(110)-oriented intermetallic MnGa2 surface [P4/mmm, tetragonal]; r²SCAN; vacuum work function: 3.87 eV
(110)-oriented intermetallic Fe4Ni5Zn surface [Pmmm, orthorhombic]; r²SCAN; vacuum work function: 4.85 eV
(301)-oriented B27-titanium monoboride surface; r²SCAN; vacuum work function: 4.09 eV
(131)-oriented C54 titanium disilicide surface [Fddd, orthorhombic]; r²SCAN; vacuum work function: 4.14 eV; vs experiment: TiSi2 (Fddd): work function = 3.95 eV
(110)-oriented intermetallic ThAu2Cd surface [Fm-3m, cubic]; r²SCAN; vacuum work function: 3.68 eV
(112)-oriented intermetallic ReRh2Pt2 surface [C2/m, monoclinic]; r²SCAN; vacuum work function: 5.33 eV
Ti10Al3Sb3 (titanium aluminum antimonide) [Fmm2, orthorhombic], (100) surface plane; r²SCAN; vacuum work function: 3.72 eV
Mn2VGa [Fm-3m], (331) surface; r²SCAN; vacuum work function: 3.90 eV
(011)-oriented intermetallic Tm6Ni2Hg surface [Immm, orthorhombic], without spin polarization; r²SCAN; vacuum work function: 3.19 eV
Cd2Sn2Sb3N [C2], (100) surface; r²SCAN; vacuum work function: 4.80 eV
Mg3Rh4Pb [R-3m], (01-15) surface; r²SCAN; vacuum work function: 4.12 eV
(11-20)-oriented WFe2 Laves phase surface; r²SCAN; vacuum work function: 4.24 eV
LaScSi (lanthanum scandium silicide) [I4/mmm, tetragonal], (001) surface plane; r²SCAN; vacuum work function: 2.28 eV
(100)-oriented half-Heusler TiFeSb surface; r²SCAN; vacuum work function: 3.31 eV
Pb8Te [I4/mmm], (310) surface; r²SCAN; vacuum work function: 4.01 eV
(100)-oriented intermetallic LaPdPtGa2 surface [P4/nmm, tetragonal]; r²SCAN; vacuum work function: 3.93 eV
(001)-oriented intermetallic Ir4CuGa3 surface [I4/mmm, tetragonal]; r²SCAN; vacuum work function: 4.58 eV
(111)-oriented CsCl-type TiCo surface; r²SCAN; vacuum work function: 3.62 eV
TiCo6Ge6 (titanium cobalt germanide) [P6/mmm, hexagonal], (10-11) surface plane; r²SCAN; vacuum work function: 4.70 eV
(110)-oriented orthorhombic zinc tin nitride surface [Pna21, orthorhombic]; r2SCAN+rVV10; vacuum work function: 5.13 eV; vs experiment: ZnSnN2 (Pna21): work function = 4.04 eV (film, (001) face, UPS)
FeCo2B (iron cobalt boride) [Pnma, orthorhombic], (110) surface plane; r²SCAN; vacuum work function: 4.87 eV
V8Co [R-3], (3-1-21) surface; r²SCAN; vacuum work function: 3.80 eV
W2B [I4/mcm], (112) surface; r²SCAN; vacuum work function: 4.20 eV
(001)-oriented Pt5SiSb surface [P4/mmm, tetragonal]; r²SCAN; vacuum work function: 4.63 eV